rhombohedral ScNaS₂ (#166), same cell size and shape as ScCuS₂ | HSE06 | calculated band-gap energy 3.3 eV
orthorhombic Ga₂AlP₂As (#44) | PET-OMat-S (machine-learned potential) | lowest zone-center optical phonon frequency (negative if imaginary) 96.07 cm⁻¹ | average lattice thermal conductivity at 300 K 34.51 W/(m·K) | average κL at 300 K (isotopically pure) 35.26 W/(m·K)
monoclinic CoTe₅ (#10), under an applied pressure of 2 GPa | PBEsol+SOC | DOS near EF (about ±0.2 eV) 0.572 states/eV per atom
tetragonal Cu₂ZnHfS₄ (#121), biaxially strained by -0.8% in the (001) plane | mBJ | calculated Eg^dir 1.681 eV
Hg3Mg4Se7 (R3) | HSE06 | atomic volume 28 Å³/atom
rhombohedral SiSn (#166), +1% [0001] uniaxial strain | OFR2 | DOS near EF (about ±0.2 eV) 0.218 states/eV per atom | Fermi velocity averaged over the Fermi surface 4.558 10⁵ m/s | strain-induced change in total energy 0.611 meV atom⁻¹ | axial stress under uniaxial loading (tensile positive) 1.093 GPa
orthorhombic HgF₂ (mercuric fluoride) (#62), +1% [100] uniaxial strain | PET-OMAD-S+D3(BJ) (machine-learned potential) | strain-induced change in total energy 0.248 meV atom⁻¹ | axial stress under uniaxial loading (tensile positive) 0.618 GPa
MgVO3 (Cmcm), +1.6% biaxial strain in the (100) plane | PBEsol+U | magnetization M 0.2 μB per atom
tetragonal RuMo₅Al₂ (#115) | SOGGA11 | calculated band-gap energy 0.0 eV
trigonal CsRbPtC₂ (#156) | r2SCAN | atomic volume 28 Å³/atom
monoclinic Sr₂Zn₂In₂GaSn₃ (#5) | N12 | atomic volume 25 Å³/atom
NaCdP (F-43m) | r2SCAN | hole eff. mass (directional harmonic avg.) 0.142 m₀
trigonal SrGa₂H₂ (#164) | LDA | ΔHf -0.6 eV/atom
tetragonal Al₄P₂AsSb (#115) | PET-OMat-S (machine-learned potential) | elastic stiffness coefficient c44 47.44 GPa | νH 0.266 | hardness (Vickers, empirical estimate) 5.692 GPa | speed of sound (longitudinal, polycrystalline) 6.061 km/s | speed of sound (shear waves, polycrystal) 3.422 km/s | elastic Debye temperature θD 394.9 K
LiCa2AgF6 (R3) | r2SCAN+D4 | atomic volume 14 Å³/atom
cubic V₄Co₄SiGe₃ (#215), under an applied pressure of 16 GPa | GW (G₀W₀@PBEsol) | calculated Eg^dir 1.440 eV
trigonal VTe₂ (vanadium ditelluride) (#164) | BEEF-vdW (remark: doubtful: it relaxed to a cell whose proportions differ from the given one's by over 8%) | DOS near EF (about ±0.2 eV) 0.818 states/eV per atom | Fermi velocity averaged over the Fermi surface 1.696 10⁵ m/s | spin polarisation in the vicinity of the Fermi level 73.08 % | maximum local spin moment 1.353 Bohr magnetons
rhombohedral TiNb₂GaC₃ (#160) | r2SCAN | calculated band-gap energy 0.0 eV
KNaTeBr6 (P312) | PBEsol | elastic stiffness coefficient c33 9.31 GPa | elastic stiffness coefficient c44 4.64 GPa | νH 0.346 | speed of sound (longitudinal, polycrystalline) 2.001 km/s | speed of sound (shear waves, polycrystal) 0.972 km/s | elastic Debye temperature θD 98.40 K
SnSi4C (Imm2), at 12 GPa | PBEsol (remark: without LO-TO splitting) | highest Γ-point phonon frequency 655 cm⁻¹
orthorhombic Y₂S₃ (yttrium sulfide) (#70) | HSE06 | cell length a 7.961 Å | cell parameter along the b axis 11.09 Å | unit-cell edge length c 23.56 Å | crystal density 3.498 g/cc | mean nearest-neighbour distance 2.714 Å [measured: Y2S3 (monoclinic, P21/m): density 3.87 g/cm³ (theoretical density)]
orthorhombic In₄AlP₄Sb (#44), +1.5% [010] uniaxial strain | PET-OMAD-S (machine-learned potential) | lowest zone-center optical phonon frequency (negative if imaginary) 41.84 cm⁻¹
triclinic SnGe₂Si₂C (#1) | r2SCAN | ΔHf 0.2 eV/atom
cubic BaSrAgBi (#216), same cell size and shape as BaCaAgBi | HSE06 | calculated band-gap energy 0.2 eV
tetragonal Zr₄PdHg (#123) | BEEF-vdW | lowest zone-center optical phonon frequency (negative if imaginary) 67.20 cm⁻¹
orthorhombic InSb (indium antimonide) (#63), biaxially strained by +1.2% in the (010) plane | r2SCAN | atomic volume 29 Å³/atom [measured: unstrained InSb (F-43m): volume 33.98 Å³/atom (diffraction)]
Al4N2AsSb (Pmm2) | r2SCAN (remark: without LO-TO splitting) | highest Γ-point phonon frequency 632 cm⁻¹
rhombohedral Nb₂InC (niobium indium carbide) (#166), same cell size and shape as Zr₂InC | r2SCAN | ρλ perpendicular to the c-axis 12.48 10⁻¹⁶ Ω m² | ρ0 × λ (∥ c) 11.97 10⁻¹⁶ Ω m²
rhombohedral KInCl₃ (#146), biaxially strained by +0.5% in the (0001) plane | GW (G₀W₀@HSE06) | calculated Eg^dir 4.935 eV
monoclinic Na₂H₂SSe (#6) | optB88-vdW | calculated band-gap energy 2.9 eV
tetragonal HfIn₂Ga (#119) | HISS | bulk modulus 96 GPa
Al2CS (P-4m2), at 3 GPa | r2SCAN | volume change -2.301 %